Crystal & Space group & System & expt. & Theory & Remark & Result \\
\hline
Cu$_{2}$NbVO$_{6}$ (copper niobium vanadium oxide) & R3, no. 146 & -4.5% uniaxial deformation along [0001], cell otherwise fixed & - & rev-vdW-DF2 & doubtful & hole mass (harmonic mean over directions) 2.643 m_e \\
Ga$_{2}$SbB$_{2}$As$_{5}$ & Cm, no. 8 & with the lattice vectors of Ga$_{2}$AlB$_{2}$As$_{5}$ & - & r2SCAN & - & theoretical band gap 0.00 eV \\
Cs$_{2}$ThCl$_{6}$ (cesium thorium chloride) & Fm$\bar{3}$m, no. 225 & - & Cs2ThCl6 (P-3m1): volume = 33.68 Å³/atom (diffraction) & r2SCAN & - & volume 35.0 Å³ per atom \\
CdMgSeTe & R3m & - & - & r2SCAN & - & formation energy -0.96 eV per atom \\